{"compound": "Ni₃Co₃MoW", "space_group": "P6̄m2", "system": "1 + 1 superlattice", "method": "MACE-MPA-0 (machine-learned potential)", "mean atomic volume [Å^3/atom]": 11.7}
{"compound": "PbHg₂GeO₆", "space_group": "R3̄", "system": "1 + 1 superlattice", "method": "PBE", "mean atomic volume [Å^3/atom]": 13.2}
{"compound": "GaInO₃ II", "method": "MACE-MPA-0 (machine-learned potential)", "mean atomic volume [Å^3/atom]": 12.0, "expt.": "volume 11.42 Å³/atom (diffraction)"}
{"compound": "VHfO₄", "space_group": "P4̄2₁m", "system": "2 + 2 superlattice", "method": "PBEsol", "mean atomic volume [Å^3/atom]": 11.0}
{"compound": "Mg₂PI", "space_group": "R3m", "method": "PBEsol", "mean atomic volume [Å^3/atom]": 29.7}
{"compound": "PbCdCs₂Cl₆", "space_group": "Fm3̄m", "method": "PBEsol", "mean atomic volume [Å^3/atom]": 31.6}
{"compound": "SnPdAuAg", "space_group": "Pmn2₁", "method": "AM05", "mean atomic volume [Å^3/atom]": 17.4}
{"compound": "AuPt", "space_group": "Cmmm", "system": "1 + 1 superlattice", "method": "EAM (force field)", "mean atomic volume [Å^3/atom]": 16.3}